Mg5Ni (space group P4/mmm, No. 123)
functional: BLYP
density of states within about 0.2 eV of the Fermi energy: 0.447 states/eV per atom

CdZn3S3Te (space group P3m1, No. 156), neutral vacant Zn site (Va_Zn) (site 4 of 6), simulation box of 48 atoms
functional: DFT (r2SCAN)
remark: doubtful: the moment doesn't fit the electron count, so bands are partly filled on this k-mesh
total magnetization of the cell: 0.749 μ_B
maximum atom-resolved spin moment: 0.169 μ_B

In4Ga4SSe7 (space group Cm, No. 8), neutral S on the In site (S_In) (site 3 of 4), simulation box of 48 atoms
functional: DFT-LDA
remark: doubtful
total magnetization of the cell: 0.000 μ_B
maximum atom-resolved spin moment: 0.000 μ_B

ZrCo2Ni4 (space group I4/mmm, No. 139), (101) facet, 11.0 Å thick film
functional: PET-OMat-S (machine-learned potential)
surface energy σ: 2.23 J/m²

UOSe (space group P4/nmm, No. 129), Cl substituting for Se (Cl_Se), 12.5% Cl doping
functional: DFT (PBEsol)
cell parameter a: 3.821 Å
lattice constant c: 6.942 Å
average of the 13 shortest interatomic distances from the doping site: 3.127 Å
change in cell volume per atom: 0.283 %

Co5Pt3Ni6 (space group P3m1, No. 156), Cu substituting for Ni (Cu_Ni) (site 6 of 6), 16.7% Cu doping
functional: DFT (r2SCAN)
density of states within about 0.4 eV of the Fermi energy: 0.919 states/eV per atom
degree of spin polarisation around E_F: -67.92 %
total magnetization of the cell: 13.66 μ_B
maximum atom-resolved spin moment: 2.010 μ_B

CuNiSbS3 (space group P212121), (010) surface, 11.1 Å film
functional: hybrid DFT (HSE06)
surface energy σ: 0.62 J/m²

Ti2Mo2S7Te (space group P3m1, No. 156), Zr substituting for Ti (Zr_Ti) (3-fold site), substituted fraction x = 1/8
functional: DFT-LDA
remark: doubtful: it includes the strain energy of another functional's geometry
energy of substitution: -0.03 eV

θ-CuGa2, (001) facet, 5.8 Å thick film
functional: hybrid DFT (HSE06)
computed bandgap: 0.00 eV

MoPd2 (space group Cmcm, No. 63)
functional: DFT (r2SCAN)
E_form: -0.09 eV atom⁻¹

In6GaAlP8 (space group R3m, No. 160), neutral vacant P site (Va_P) (site 4 of 8), 48-atom simulation cell, with respect to the elemental phases
functional: DFT (PBEsol)
defect formation enthalpy ΔH_f: 3.52 eV

Cu2As2O7 (space group C2/c, No. 15), neutral vacant O site (Va_O) (site 3 of 4), simulation box of 44 atoms
functional: DFT (r2SCAN)
remark: not the ground state; doubtful: two programs disagree under PBEsol
total magnetization of the cell: 8 μ_B

CrP2 (space group C2/m, No. 12)
functional: DFT (r2SCAN)
mean atomic volume: 12.5 A^3/atom

CuIn3 (space group P21/m), (110) surface, 10.6 Å film
functional: optPBE-vdW
remark: doubtful
density of states within about 0.2 eV of the Fermi energy: 0.411 states/eV per atom

Zr3Al2 (space group P4_2/mnm, No. 136)
functional: hybrid DFT (HSE06)
remark: doubtful: it includes the strain energy of another functional's geometry
E_form: -0.46 eV atom⁻¹
expt.: formation enthalpy -245 kJ/mol, or -0.5079 eV/atom (tetragonal Al2Zr3 type (tP20), 298 K, solution calorimetry in liquid Al)

Sn3PtS8 (space group P2/m), sheet, 1 layer
functional: DFT-LDA
IP: 6.55 eV

In4AsSb3 (space group I-42m, No. 121)
functional: hybrid DFT (HSE06)
computed bandgap: 0.21 eV

PdNiZn5 (space group P4/mmm, No. 123), neutral vacant Ni site (Va_Ni), 28-atom simulation cell, with respect to the elemental phases
functional: DFT (PBEsol)
defect formation enthalpy ΔH_f: 0.64 eV

InGa5As3Sb3 (space group Pm, No. 6), neutral In on the As site (In_As) (site 3 of 3), simulation box of 24 atoms
functional: hybrid DFT (HSE06)
computed E_gap (HOMO-LUMO): 0.000 eV

ZrPd6Bi (space group P4/mmm, No. 123), Sb substituting for Bi (Sb_Bi), substituted fraction x = 1/4
functional: hybrid DFT (HSE06)
energy of substitution: -0.54 eV

CoIn4 (space group Pm-3m, No. 221)
functional: DFT (r2SCAN)
E_form: 0.09 eV atom⁻¹

PdNi3In6 (space group P3m1, No. 156), (11-20) facet, 8.8 Å thick film
functional: DFT (r2SCAN)
remark: doubtful
density of states within about 0.2 eV of the Fermi energy: 0.418 states/eV per atom

Ru4Al3B2 (space group P4/mmm), neutral C interstitial, 36-atom cell
functional: HISS
density of states within about 0.4 eV of the Fermi energy: 0.123 states/eV per atom

Fe3Pt4PdNi4 (space group Pm, No. 6), neutral vacant Ni site (Va_Ni) (next to 4 Fe, 4 Ni, 2 Pd and 2 Pt), 24-atom simulation cell, with respect to the elemental phases
functional: MACE-MPA-0 (machine-learned potential)
defect formation enthalpy ΔH_f: 1.54 eV

InGa3N4 (space group R3m, No. 160), Zn substituting for In (Zn_In), substituted fraction x = 1/4
functional: PET-OMat-S (machine-learned potential)
energy of substitution: 0.31 eV

ZrNi5Al4 (space group P4/mmm, No. 123), neutral vacant Ni site (Va_Ni) (site 3 of 3), simulation box of 40 atoms
functional: DFT (r2SCAN)
remark: doubtful: the result may have an error that comes from the set-up or the analysis
average outward relaxation of the first-neighbor shell around the defect: -0.021 Å

Y5PdCu4 (space group P4/mmm, No. 123), neutral vacant Y site (Va_Y) (site 3 of 3), 40-atom simulation cell, with respect to the elemental phases
functional: DFT (r2SCAN)
defect formation enthalpy ΔH_f: 2.34 eV

Cu4ZrS4 (space group I-42m, No. 121)
functional: DFT (PBEsol)
remark: without LO-TO splitting
highest-frequency Γ mode without LO–TO splitting: 434 1/cm

LaPdGaN (space group P4/nmm, No. 129), neutral Ga on the Pd site (Ga_Pd), simulation box of 32 atoms
functional: DFT (r2SCAN)
average outward relaxation of the first-neighbor shell around the defect: 0.006 Å
largest displacement of a host atom: 0.091 Å

Y4Cu2ZnGa (space group R-3m, No. 166), neutral Ga on the Y site (Ga_Y) (next to 4 Cu, 1 Ga and 3 Zn), simulation box of 32 atoms
functional: DFT (r2SCAN)
density of states within about 0.4 eV of the Fermi energy: 0.664 states/eV per atom

CaNi4O8 (space group R-3m, No. 166)
functional: HISS
maximum atom-resolved spin moment: 1.744 μ_B

YSc2RhAl3Si2 (space group Amm2, No. 38), neutral Al on the Y site (Al_Y), 36-atom simulation cell, with respect to the elemental phases
functional: SCAN+rVV10
remark: doubtful: it includes the strain energy of another functional's geometry
defect formation enthalpy ΔH_f: 2.41 eV